First-principles data

DFT-PBEsol predicts that Hg2B2O5 [P-1, No. 2] (remark: doubtful: it relaxed to a cell whose proportions differ from the given one's by over 8%) has an average electron effective mass of 0.89 m0.
SevenNet-0 (machine-learned potential) gives GeIn [Pm-3m, No. 221] an atomic volume of 23.4 Å3/atom.
PET-OMAD-S+D3(BJ) (machine-learned potential) gives HfTi3O8 [P2, No. 3] an atomic volume of 10.4 Å3/atom.
PET-MAD-S 1.6 (machine-learned potential) gives Na4LiF5 [I4/mmm, No. 139] ((001) biaxial strain, ε = -1%) an atomic volume of 11.3 Å3/atom.
PW91 gives Mg2CdZnO4 [P4mm, No. 99] (-0.8% [110] uniaxial strain) an E(ε) − E(0) of 0.362 meV/atom and a tension-positive uniaxial stress of -1.296 GPa.
DFT-r2SCAN predicts that orthorhombic cesium lead bromide [Pnma, No. 62] (+2% [100] uniaxial strain) has an a of 10.04 Å, a b-axis lattice constant of 4.579 Å, a cell length c of 16.85 Å, a density ρ of 4.970 g/cm^3, a mean nearest-neighbour (NN) spacing of 3.119 Å and a shortest Pb–neighbor distance in the first coordination shell of 2.868 Å. Experiment gives CsPbBr3 (perovskite, Pnma) a = 5.874 Å (on the paper's own axes). Experiment gives unstrained CsPbBr3 (orthorhombic, Pnma) a density of 4.87 g/cm³ (300 K).
DFT-r2SCAN predicts that YScAlN3 [P3m1, No. 156] has a Hill-averaged shear modulus GH of 122.0 GPa, a Hill-averaged Young's modulus of 305.4 GPa, an elastic constant C11 of 375.4 GPa, an elastic constant C12 of 137.0 GPa and an elastic constant C13 of 93.43 GPa.
PBE+U predicts that NaCrV2O7 [P2/c, No. 13] has an a of 8.926 Å, a b-axis lattice constant of 4.959 Å, a cell length c of 6.931 Å and a β (conventional cell) of 112.4 degrees.
GFN1-xTB (tight binding) predicts that B4N3P [Cm, No. 8] ((001) biaxial strain, ε = +0.75%) has an orientationally averaged effective hole mass (harmonic average) of 0.549 m0, an E(ε) − E(0) of 1.639 meV/atom and an avg. in-plane stress (+ = tension) of 4.723 GPa.
DFT-PBEsol gives Mg2CdHg3O6 [R3] (+1% biaxial strain in the (0001) plane) an E(ε) − E(0) of 0.884 meV/atom and an avg. in-plane stress (+ = tension) of 0.940 GPa.
vdW-DF-cx predicts that Ag5CuSn6 [P-3m1, No. 164] (-1.5% (0001) biaxial strain, out-of-plane dimension fixed) has a calculated energy band gap of 0.00 eV.
DFT-PBEsol gives Al4SbAs3 [P-43m, No. 215] ((001) biaxial strain, ε = +2.25%) an E(ε) − E(0) of 7.304 meV/atom and an avg. in-plane stress (+ = tension) of 2.093 GPa.
DFT-PBE gives rutile iron(II) fluoride (under uniaxial strain of +1% in the [001] direction, other dimensions fixed) a magnetic moment per atom of 0.00 Bohr magnetons per atom. In experiments on FeF2 (amorphous), the saturation moment per atom is 1.3 μB (film, approximate; saturated at high field, below 21 K, magnetization).
PBE+U gives EuRh3Ge2 [Imma, No. 74] a maximum atom-resolved spin moment of 6.710 μ_B.
DFT (LDA) gives a 2D sheet of ScSbSeTe2 an E_vac − E_CBM of 4.50 eV.
MACE-MPA-0 (machine-learned potential) gives MgY2Te4 [P-6m2, No. 187] ((0001) biaxial strain, ε = -1%) an E(ε) − E(0) of 1.529 meV/atom and an avg. in-plane stress (+ = tension) of -0.602 GPa.
PW91 gives B3 aluminum antimonide a νH of 0.255, an estimated Vickers hardness (empirical correlation) of 4.424 GPa, a longitudinal wave speed cL in a polycrystal of 4.649 km/s, a speed of sound (shear waves, polycrystal) of 2.667 km/s and an elastic Debye temperature θD of 283.9 K. Experimentally, it has a Poisson's ratio of 0.33 (zincblende), a Knoop hardness of 4 GPa, a longitudinal speed of sound of 4.85 km/s (298 K), a transverse speed of sound of 2.84 km/s and a Debye temperature of 292 K (zincblende, 300 K).
DFT-HSE06 gives a 2D sheet of Sn3Ge5S4Se4 (biaxial in-plane strain ε = +2%) (remark: doubtful) an E_vac − E_CBM of 3.76 eV.
DFT-PBE predicts that HfSnO4 [Cmmm, No. 65] (under uniaxial strain of +3% in the [100] direction, other dimensions fixed) has a lowest Γ-point phonon frequency excluding acoustic modes (imaginary reported as negative) of 109.9 cm^-1 and a ⟨ε∞⟩ of 4.616.
PET-OMat-S (machine-learned potential) gives chromium aluminum carbide MAX phase a heat of formation of -0.22 eV atom⁻¹.
DFT-r2SCAN predicts that Zr4IrCu3 [P4/mmm] (remark: doubtful: it includes the strain energy of another functional's geometry) has a heat of formation of -0.33 eV atom⁻¹.
PET-OMat-S (machine-learned potential) gives HfNbCr2Mo4 [P4/mmm, No. 123] (-1% [001] uniaxial strain) an atomic volume of 15.5 Å3/atom.
DFT-PBEsol gives KInBr2 [P-3m1] a lowest Γ-point phonon frequency excluding acoustic modes (imaginary reported as negative) of 38.84 cm^-1.
DFT-PBE gives Ga2NP [P3m1, No. 156] (+0.75% [11-20] uniaxial strain) an E(ε) − E(0) of 0.308 meV/atom and a tension-positive uniaxial stress of 0.965 GPa.
GW (G0W0@PBE) gives TiGeN2O [Cc, No. 9] a calculated Eg^dir of 4.469 eV.
r2SCAN+rVV10 predicts that WNbSi4 [P4/mmm, No. 123] has an atomic volume of 13.9 Å3/atom.
DFT-PBEsol predicts that CoRu3Si8 [Pm-3m, No. 221] (remark: without LO-TO splitting) has a highest-frequency Γ mode without LO–TO splitting of 368 cm^-1.
PBE+D3(BJ) predicts that Hg2AuBi [F-43m, No. 216] has a density of electronic states g(E) within roughly 0.2 eV on either side of the Fermi level of 0.527 states/eV per atom and an average Fermi velocity of 7.903 10⁵ m/s.
GFN1-xTB (tight binding) gives Ga2AlBAs4 [P3m1, No. 156] (-4.5% [1-100] uniaxial strain) (remark: without LO-TO splitting) a highest-frequency Γ mode without LO–TO splitting of 599 cm^-1.
DFT-PBEsol predicts that Ag3Cd [P6_3/mmc, No. 194] (-1.5% [0001] uniaxial strain) has an average transverse strain of 0.498 %.
DFT-PBEsol gives clausthalite (lead selenide) a heat of formation of -0.54 eV atom⁻¹. As measured, it has a formation enthalpy of -24.6 kcal/mol (clausthalite).
DFT-r2SCAN predicts that simple cubic antimony (at 1 GPa) (remark: doubtful) has a density of electronic states g(E) within roughly 0.2 eV on either side of the Fermi level of 0.446 states/eV per atom.